cotunnite (PbCl2) (space group Pnma, #62) | PBEsol | mean atomic volume: 25 Å³ per atom; vs experiment: volume = 25.91 Å³/atom (diffraction)